Compound	Space group	Method	Remark	Computed band gap [eV]	experimental value
Pb9Te10	R-3m	r2SCAN	-	0.00	-
KYO2	R-3m	HSE06	-	5.62	-
ZrSnO4	P2/c	r2SCAN+rVV10	-	4.17	-
NaAlTi2O6	R-3	HSE06	-	4.94	-
scheelite-type AgIO4	-	HSE06	-	1.50	band gap 1.69 eV (direct)
LaOs2RhB2	Cmmm	r2SCAN	-	0.00	-
TlInCl2	Fm-3m	HSE06	-	2.12	-
Cu7Hg2Ga7Cl32	P1	r2SCAN	-	0.59	-
α-BaZn2As2	Pnma	HSE06	-	0.78	BaZn2As2 (tetragonal ThCr2Si2-type (beta), I4/mmm): band gap 0.23 eV (ceramic, four-probe dc conductivity)
BaIr2Ga2	I4/mmm	PBE	-	0.00	-
IrSbTe	P213	HSE06	-	1.23	-
cubic AgIn5S8	-	HSE06	-	1.00	AgIn5S8 (Fd-3m): band gap 1.8 eV (300 K)
CuGaI2	P-3m1	HSE06+D3	-	2.04	-
Li12Te5I2	R-3m	HSE06	-	3.37	-
Zr2BBr2	R-3m	r2SCAN+D4	-	0.00	-
DyFeNiSi2	I-4m2	r2SCAN	4f levels left out	0.00	-
ordered Mg0.2Zn0.8Cl2	R-3m	G0W0 with spin-orbit coupling	-	6.91	-
SrTa2O6	P4/mmm	r2SCAN	-	2.65	SrTa2O6 (orthorhombic, Pnma): band gap 4.4 eV
ThRh	Pm-3m	r2SCAN+rVV10	-	0.00	ThRh (B_f, Cmcm): band gap 0 eV (a metal, no gap)
ErHS	P4/nmm	HSE06	4f levels left out	0.94	-
La2ZnPtO6	R-3	HSE06	-	3.45	-
ordered YOBr0.5Cl0.5	P4mm	DD-r2SCANH with spin-orbit coupling	-	7.13	-
wurtzite-stannite Cu2ZnGeS4	Pmn21	r2SCAN	-	0.91	band gap 2.04 eV (orthorhombic)
Na3RhF6	P21/c	r2SCAN	-	2.77	-
LiScRuGe	F-43m	r2SCAN	-	0.00	-
WO3	P21/c	HSE06	-	3.11	WO3 (phase not stated): band gap 2.7 eV (indirect, approximate)
ordered K0.5Li0.5O	P63/mmc	r2SCAN	-	2.17	-
PbZn4Sn3O12	R3	HSE06	-	2.47	-
Rh2O3(II)	-	evGW0	-	1.60	Rh2O3 (I, R-3c): band gap 1.4 eV
ZrGaP	P4/nmm	r2SCAN+rVV10	-	0.00	-
CuInSeS	I212121	HSE06	-	1.01	CuInSeS (I-42d): band gap 1.25 eV (powder, diffuse reflectance)
CsCuAu2S2	C2/m	HSE06	-	0.79	-